TaNbS3Se [No. 156], Bi_Ta defect, 1-in-4 replacement; DFT (LDA) (remark: doubtful); density of electronic states g(E) within roughly 0.4 eV on either side of the Fermi level: 0.532 states/eV per atom
TaWSe4, neutral Ta vacancy in a sheet, 36-atom cell, from the pure elements; SevenNet-l3i5 (machine-learned potential); formation energy: 3.31 eV
BiSb3Te6 [No. 8], sheet, 2L; PW91; ionisation energy: 4.79 eV
Fe [I4/mmm], neutral Fe vacancy, 32-atom cell, from the pure elements; MEAM (force field); formation energy: 1.92 eV; vs measured: Fe (α, Im-3m): vacancy formation energy = 1.6 eV (ferromagnetic)
TaWMo2N4 (tantalum tungsten molybdenum nitride) [No. 10], V_Ta[0] defect, 32-atom supercell, referenced to the pure elements; MS2 (remark: doubtful: it includes the strain energy of another functional's geometry); formation energy: 1.80 eV
Ga2Al2NAs2P [No. 6]; DFT-PBE; mixing energy relative to Ga2Al2NP3 and Ga2Al2NAs3 in the Pm structure: -1.024 meV atom⁻¹
zinc-blende HgSe [F-43m]; DFT-PBEsol; V/N: 29.0 A^3/atom; vs measured: volume = 27.98 Å³/atom (diffraction)
SnSiGe2O8 [No. 2]; DFT-r2SCAN; electron effective mass: 0.21 mₑ
Nb2W2S4TeSe3, sheet; MACE-MPA-0 (machine-learned potential); enthalpy of formation: -0.76 eV/atom
AgCuSn [I4/mmm], (001) surface, 19.9 Å film; PET-OMAD-S (machine-learned potential); surface energy: 0.73 J m-2
MgZrO3 (magnesium zirconium oxide) [No. 148]; DFT-PBE (remark: doubtful); V/N: 11.9 A^3/atom
Au2AgSn intermetallic [No. 63]; optB88-vdW; density of electronic states g(E) within roughly 0.2 eV on either side of the Fermi level: 0.296 states/eV per atom
TaNb intermetallic [No. 65], (100) slab, slab thickness = 9.8 Å; AM05; density of electronic states g(E) within roughly 0.2 eV on either side of the Fermi level: 0.883 states/eV per atom
Ti5MoN6 [C2/m]; DFT-r2SCAN; density of electronic states g(E) within roughly 0.4 eV on either side of the Fermi level: 0.432 states/eV per atom
WOS [No. 65]; DFT-PBEsol; V/N: 14.1 A^3/atom
B1 ZrN; PET-OMat-S (machine-learned potential); bulk modulus K: 239 GPa; vs measured: bulk modulus = 249 GPa (cubic rocksalt)
ZnO [P42/mnm], (100) surface, 5.6 Å film; HSE06@PBE; electron affinity: 3.85 eV; vs measured: ZnO (P63mc): electron affinity = 4.2 eV (approximate)
Ge2PBr, sheet, in-plane strain εxx = εyy = +2%; DFT-PBEsol; electron affinity: 4.51 eV
In6Se5S [No. 8], sheet, number of layers: 1; PBE+D3(BJ) (remark: doubtful); electron affinity: 4.32 eV
rock-salt MgSe [Fm-3m]; DFT-r2SCAN; V/N: 20.4 A^3/atom
Ga3BNP3 [No. 38]; DFT-PBE (remark: doubtful: it includes the strain energy of another functional's geometry); enthalpy of formation: -0.28 eV/atom
wolframite-type MnWO4, (001) slab, slab thickness = 5.0 Å; DFT-PBE (remark: doubtful: it includes the strain energy of another functional's geometry); surface energy: 0.62 J m-2
InI [Cmcm], sheet, 3 layers; r²SCAN+rVV10; ionisation energy: 4.90 eV
InGaN2 [P3m1], (11-20) surface, 10.1 Å film; RPBE; theoretical direct gap Eg,dir: 0.917 eV; vs measured: In0.5Ga0.5N (alloy, wurtzite, P63mc): band gap = 1.75 eV (film, 295 K, optical absorption)
VWC (vanadium tungsten carbide) [No. 31], (100) slab, slab thickness = 4.4 Å; DFT-PBE; work function: 4.18 eV
LiAgF4 (lithium silver fluoride) [No. 14]; DFT-r2SCAN; V/N: 12.9 A^3/atom
NiPS3 [No. 12], sheet, 2L; DFT-r2SCAN (remark: not the ground state); magnetic moment: 0.40 Bohr magnetons per atom
α-ZrSi [Pnma], (100) surface, 6.9 Å film; DFT-PBEsol; mean NN distance: 2.547 Å; separation of the film's two opposite outermost atomic planes: 5.365 Å; shortest interatomic distance: 2.424 Å
NaCl-type InAs, (001) slab, slab thickness = 14.1 Å; PW91; density of electronic states g(E) within roughly 0.2 eV on either side of the Fermi level: 0.668 states/eV per atom
Ba3SrSn4O12 [Pmm2]; AM05 (remark: doubtful); orientationally averaged effective hole mass (harmonic average): 1.671 mₑ
WMoGeSi3 [No. 38]; DFT-PBE; enthalpy of formation: -0.30 eV/atom
NbC (niobium carbide), (001) film, thickness ~11 Å, Ta replacing the outermost Nb atoms; MS2; density of electronic states g(E) within roughly 0.2 eV on either side of the Fermi level: 0.378 states/eV per atom